[HSE06@PBE] epsilon-indium monoselenide (P-6m2), (0001) in-plane biaxial strain of -2.4%, no out-of-plane cell relaxation: calculated smallest direct gap = 1.274 eV [experiment: unstrained InSe (P-6m2): band gap 1.31 eV (4 K, near-band-edge photoluminescence peak)]
[PBEsol] C6 Si5 Sn1 (P3m1): calculated smallest direct gap = 2.440 eV
[HSE06@PBE] In2AlGaO6 (R3), +2.4% biaxial strain in the (0001) plane, other dimensions held: calculated smallest direct gap = 3.183 eV
[LDA] GeBiSbTe4 (R3m), -2% biaxial strain in the (0001) plane: calculated smallest direct gap = 0.396 eV [experiment: unstrained GeBiSbTe4 (trigonal, R-3m): band gap 0.2 eV]
[GW (G₀W₀@PBE)] h-scandium nitride: calculated smallest direct gap = 2.223 eV [experiment: ScN (rock-salt, Fm-3m): smallest direct gap 2.1 eV]
[r2SCAN] HfZrO4 (P-4m2): calculated smallest direct gap = 4.877 eV
[GW (G₀W₀@PBE)] zincblende aluminum nitride, biaxially strained by +1.6% in the (001) plane: calculated smallest direct gap = 5.345 eV [experiment: AlN (F-43m): smallest direct gap 5.93 eV (film, spectroscopic ellipsometry)]
[PW91] Bi1 Ga2 La1 O6 (R3): calculated smallest direct gap = 3.166 eV
[PBEsol] Zr2N2O (I4/mmm), at 4.5 GPa: calculated smallest direct gap = 1.922 eV
[HSE06@PBE] InI (Cmcm): calculated smallest direct gap = 1.837 eV
[PBE0@PBE] ordered Si0.5Ge0.5 (R-3m), biaxially strained by +0.5% in the (0001) plane: calculated smallest direct gap = 1.910 eV
[HSE06] wurtzite zinc oxide: calculated smallest direct gap = 2.496 eV [experiment: band gap 3.2 eV (300 K)]
[HSE06@PBE] Ge3 N8 Si2 Sn1 (Pm), (001) in-plane biaxial strain of +3.6%, no out-of-plane cell relaxation: calculated smallest direct gap = 3.193 eV
[PBE] Br3 Cs2 I3 Sn1 (Fmm2): calculated smallest direct gap = 0.584 eV [experiment: Br3 Cs2 I3 Sn1 (cubic, Fm-3m): band gap 1.43 eV]
[HSEsol] ordered W0.5Mo0.5O2 (P-6m2), biaxially strained by +1% in the (0001) plane: calculated smallest direct gap = 2.017 eV
[PBE] ordered Mg0.5Zn0.5O (P3m1), at 10 GPa: calculated smallest direct gap = 1.897 eV [experiment: Mg0.5Zn0.5O (alloy, P63mc): band gap 4.5 eV (film)]
[r2SCAN+rVV10] Ba1 Hf1 O7 Ti2 (Imma), at 12 GPa: calculated smallest direct gap = 3.102 eV
[PBEsol] O9 Pb3 Sn1 Ti2 (P4mm), biaxially strained by -0.75% in the (001) plane: calculated smallest direct gap = 2.268 eV
[HSE06@PBE] double perovskite Cs2AgInF6 (Fm-3m): calculated smallest direct gap = 4.074 eV
[PBE] Ge1 O8 Si1 Sn2 (C2/m), constrained to the HfSn2SiO8 lattice: calculated smallest direct gap = 0.332 eV
[HSE06@PBE] Cs3AgO (P63/mmc), -3% biaxial strain in the (10-10) plane, other dimensions held: calculated smallest direct gap = 2.571 eV
[RPBE] Al1 In1 Mg1 O4 (R3m): calculated smallest direct gap = 3.045 eV
[mBJ] CuPt-ordered In0.5Ga0.5Sb, biaxially strained by -2.25% in the (0001) plane (remark: doubtful: the gap is so narrow that the bands may be crossed or inverted): calculated smallest direct gap = 0.028 eV [experiment: unstrained In0.5Ga0.5Sb (alloy, F-43m): band gap 0.43 eV]
[HSE06@PBE] O10 Sb1 Ta3 (Pmm2): calculated smallest direct gap = 3.813 eV
[HSE06@PBE] F6 Mg1 Rb2 Zn1 (P4/mmm), biaxially strained by -0.75% in the (001) plane: calculated smallest direct gap = 8.259 eV
[PBEsol] FeF2 (P42/mnm): calculated smallest direct gap = 0.190 eV
[PW91] Au2 In2 O3 S3 (C2), (100) in-plane biaxial strain of +2%, no out-of-plane cell relaxation: calculated smallest direct gap = 0.703 eV
[PBE0] ordered Ge0.75Si0.25 (P3m1), biaxially strained by -0.75% in the (0001) plane: calculated smallest direct gap = 1.637 eV
[LDA] Bi2 Co2 Nb1 Sc1 (R3m): calculated smallest direct gap = 1.131 eV
[GW (G₀W₀@PBEsol)] orthorhombic perovskite barium titanate, biaxially strained by +3.6% in the (001) plane: calculated smallest direct gap = 3.866 eV [experiment: unstrained BaTiO3 (tetragonal, P4mm): smallest direct gap 3.05 eV (single crystal, 298 K, from k^2 extrapolation, optical absorption edge)]
[HSE06@PBE] nitratine (sodium nitrate): calculated smallest direct gap = 5.499 eV
[PBE] ordered Sr0.5Ca0.5F2 (R-3m), biaxially strained by -1.5% in the (0001) plane: calculated smallest direct gap = 7.057 eV